{"compound": "HfCu₂", "space_group": "P6/mmm, #191", "system": "(112̄0) facet, 8.4 Å film", "method": "HSE03", "computed band gap [eV]": 0.00}
{"compound": "Sr₂AuGe₃", "space_group": "Fmmm, #69", "system": "neutral missing Au atom (v_Au), 24-atom cell, from the pure elements", "method": "rMS-RPBEl", "remark": "doubtful: it includes the strain energy of another functional's geometry", "E_form [eV]": 1.37}
{"compound": "YScN₂", "space_group": "P3̄m1, #164", "system": "P-on-N substitution (P_N) (next to 6 Y), 1 in 24", "method": "HSE06", "energy of substitution [eV]": 3.13}
{"compound": "ZrRhAs", "space_group": "F4̄3m, #216", "method": "DD-r2SCANH", "computed band gap [eV]": 1.74}
{"compound": "AuCu₅", "space_group": "Cmmm, #65", "system": "(100) facet, 11.0 Å film", "method": "mBEEF", "remark": "doubtful: it includes the strain energy of another functional's geometry", "surface energy [J/m²]": 1.32}
{"compound": "Sr₂NiTaO₆", "space_group": "I4/m, #87", "method": "r²SCAN", "density of states within about 0.4 eV of the Fermi energy [states/eV per atom]": 0.114, "spin polarisation of the electronic states near the Fermi level [%]": 94.31, "largest on-site spin moment [μ_B]": 0.962}
{"compound": "Hf₃Zr₃NiSb₂", "space_group": "P31m, #157", "system": "neutral antisite Ni on the Hf sublattice (Ni_Hf), 27-atom cell", "method": "GGA-PBEsol", "density of states within about 0.4 eV of the Fermi energy [states/eV per atom]": 0.712}
{"compound": "CsSbF₄", "space_group": "C2, #5", "method": "r2SCAN+D3(BJ)-ATM", "V/N [Å³/atom]": 21.5, "measured": "CsSbF4 (Pbam): volume = 20.03 Å³/atom (diffraction)"}